Calculated properties

When lead zirconate titanate 50/50 (I4mm, #107) is calculated with r²SCAN, the V/N is 13.6 Å³ per atom.
We ran GGA-PBE on zinc telluride (-2% isotropic strain within the (110) plane) and found that its V/N is 28.8 Å³ per atom. Experiment gives unstrained ZnTe (F-43m) a volume of 28.08 Å³/atom (diffraction).
When BaSr<sub>2</sub>Ti<sub>3</sub>O<sub>9</sub> (P-3m1, #164) (+2% isotropic strain within the (11-20) plane) is calculated with SevenNet-0 (machine-learned potential), the V/N is 12.9 Å³ per atom.
We ran LDA on wurtzstannite copper zinc tin sulphide and found that its V/N is 19.0 Å³ per atom. In experiments on Cu2ZnSnS4 (I-4), the volume is 20.02 Å³/atom (293 K, diffraction).